Computed values

monoclinic Y6PSe3S2 (#12) | rev-vdW-DF2 | mean density of states in a window of roughly ±0.4 eV centred on EF 0.381 states/eV per atom
(11-20)-oriented rhombohedral Ga2PtBa surface (#166), d_slab = 6.4 Å | r2SCAN meta-GGA | E_vac − EF 3.29 eV
(100)-oriented monoclinic AgW6 surface (#12), d_slab = 9.4 Å | DFT (PBEsol) | γ_surf 3.46 J/m²
(100)-oriented orthorhombic Ga5N2P3 surface (#44), d_slab = 5.4 Å | HSE06 hybrid DFT | nearest-neighbor distance averaged over all atoms 2.076 Å | slab thickness between the outermost nuclei 4.450 Å | shortest interatomic distance 1.869 Å
Hg2Zn4SeTe5 (P3m1) | HSE06 hybrid DFT | computed largest Eg near the Fermi energy 0.637 eV | computed gap between the highest occupied and lowest unoccupied levels 0.637 eV
α-SnSe (#62), 2D slab, 2-layer stack | MS2 | ionization energy 4.54 eV [experiment: SnSe (orthorhombic (GeS-type, Pnma)): ionisation energy = 4.92 eV ((100) face, XPS secondary cut-off)]
trigonal ZrHf2Ba3O9 (#164), V_{O}^{0} (next to 1 Hf and 1 Zr), vs. pure elements, 45 atoms/cell | r2SCAN meta-GGA | E_f 7.07 eV
(10-10)-oriented hexagonal GaPdMg surface (#189), d_slab = 21.3 Å | HSE06 hybrid DFT | computed bandgap 0.00 eV
TiP2O6F2 (P-3) | LDA+U (remark: doubtful) | CBM effective mass 1.86 m_0
(110)-oriented tetragonal Mn3Ta2Hf surface (#123), d_slab = 8.6 Å | r2SCAN meta-GGA | magnetization M 0.56 Bohr magnetons per atom
Pb2As3O6Br (P21/m) | HISS | computed largest Eg near the Fermi energy 4.886 eV | computed gap between the highest occupied and lowest unoccupied levels 4.886 eV
(100)-oriented tetragonal AlAg7 surface (#139), d_slab = 10.1 Å | EV93 | E_vac − EF 3.65 eV